Within Tersoff (force field), GeSi<sub>7</sub> (space group Cm, #8) (-1.6% biaxial strain in the (001) plane) (remark: without LO-TO splitting) is found to have an ω<sub>max</sub>(Γ) of 546 cm-1.
Within DFT-PBEsol, RbCu3O2 (space group P-3m1) (remark: without LO-TO splitting) is found to have an ω<sub>max</sub>(Γ) of 630 cm-1.
Pb2CuS3 (space group Immm) was studied in DFT (LDA) (remark: without LO-TO splitting), where its ω<sub>max</sub>(Γ) equals 338 cm-1.
Within DFT-PBEsol, InPdTi<sub>2</sub> (space group P4/mmm, #123) (remark: without LO-TO splitting) is found to have an ω<sub>max</sub>(Γ) of 284 cm-1.
Br<sub>6</sub>KSn<sub>2</sub>Tl (space group R3, #146) was studied in SOGGA (remark: without LO-TO splitting), where its ω<sub>max</sub>(Γ) equals 151 cm-1.
Within DFT-PBEsol, NbMoGe4 (space group C2/m) (remark: without LO-TO splitting) is found to have an ω<sub>max</sub>(Γ) of 253 cm-1.
PbSi<sub>5</sub>Sn<sub>2</sub> (space group P-42m, #111) was studied in DFT-PBEsol (remark: without LO-TO splitting), where its ω<sub>max</sub>(Γ) equals 421 cm-1.
Within PET-OMat-S (machine-learned potential), AlGaNP (space group P-4m2, #115) (remark: without LO-TO splitting) is found to have an ω<sub>max</sub>(Γ) of 551 cm-1.
Ruddlesden-Popper MnO<sub>4</sub>Sr<sub>2</sub> was studied in SevenNet-l3i5 (machine-learned potential) (remark: not the ground state; without LO-TO splitting), where its ω<sub>max</sub>(Γ) equals 468 cm-1.
Within DFT-r2SCAN, Co<sub>2</sub>FePt (space group P4/mmm, #123) (remark: without LO-TO splitting) is found to have an ω<sub>max</sub>(Γ) of 259 cm-1.
FeNiPt<sub>2</sub> (space group P4/mmm, #123) (+0.5% biaxial strain in the (001) plane) was studied in PET-OMat-S (machine-learned potential) (remark: without LO-TO splitting), where its ω<sub>max</sub>(Γ) equals 220 cm-1.
AlMnW (space group I4mm, #107) (on the lattice of CrMnAl) was studied in MACE-MPA-0 (machine-learned potential) (remark: without LO-TO splitting), where its ω<sub>max</sub>(Γ) equals 410 cm-1.
MoNb<sub>7</sub>Ti<sub>4</sub> (space group I4/mmm, #139) was studied in DFT-HSE06 (remark: without LO-TO splitting), where its ω<sub>max</sub>(Γ) equals 219 cm-1.
cubic CsPbCl3 (space group Pm-3m) was studied in DFT-HSE06 (remark: without LO-TO splitting), where its ω<sub>max</sub>(Γ) equals 104 cm-1.
AgSnSr (space group P6<sub>3</sub>/mmc, #194) was studied in MACE-MPA-0 (machine-learned potential) (remark: without LO-TO splitting), where its ω<sub>max</sub>(Γ) equals 129 cm-1.
Within DFT-PBEsol, Au<sub>2</sub>S<sub>4</sub>SiZn (space group Pmn2<sub>1</sub>, #31) (remark: without LO-TO splitting) is found to have an ω<sub>max</sub>(Γ) of 513 cm-1.
Within PET-OMat-S+D3(BJ) (machine-learned potential), B<sub>2</sub>MgS<sub>3</sub>Se (space group Cm, #8) (remark: without LO-TO splitting) is found to have an ω<sub>max</sub>(Γ) of 769 cm-1.
Within EAM (force field), CuNiTi (space group I4mm, #107) (remark: doubtful: it relaxed to a cell whose proportions differ from the given one's by over 8%; without LO-TO splitting) is found to have an ω<sub>max</sub>(Γ) of 271 cm-1.
As<sub>2</sub>Ge<sub>2</sub>Te<sub>5</sub> (space group P-3m1, #164) (-2.4% biaxial strain in the (10-10) plane, other dimensions held) was studied in rVV10 (remark: without LO-TO splitting), where its ω<sub>max</sub>(Γ) equals 183 cm-1.
CH<sub>5</sub>NO<sub>2</sub> (space group Pc, #7) (at 1 GPa) was studied in PET-MAD-S 1.6+D3(BJ) (machine-learned potential) (remark: without LO-TO splitting), where its ω<sub>max</sub>(Γ) equals 3264 cm-1.
Within DFT-r2SCAN, C<sub>4</sub>MoSi<sub>2</sub>Ti (space group P3m1, #156) (at 8 GPa) (remark: without LO-TO splitting) is found to have an ω<sub>max</sub>(Γ) of 814 cm-1.
wurtzite CdTe (space group P63mc) (+3% shear strain between [11-20] and [1-100]) was studied in bond-order (force field) (remark: without LO-TO splitting), where its ω<sub>max</sub>(Γ) equals 185 cm-1. Measurements on unstrained CdTe (F-43m) find a highest zone-centre phonon of 141 cm⁻¹ (Raman scattering).
Within DFT-r2SCAN, AlAs (space group P4<sub>2</sub>/mnm, #136) (remark: without LO-TO splitting) is found to have an ω<sub>max</sub>(Γ) of 378 cm-1. Experiment gives AlAs (zinc blende, F-43m) a highest zone-centre phonon of 363 cm⁻¹ (Raman).
O<sub>6</sub>Pb<sub>2</sub>TiZr (space group Cm, #8) (-3% biaxial strain in the (010) plane) was studied in HISS (remark: without LO-TO splitting), where its ω<sub>max</sub>(Γ) equals 824 cm-1.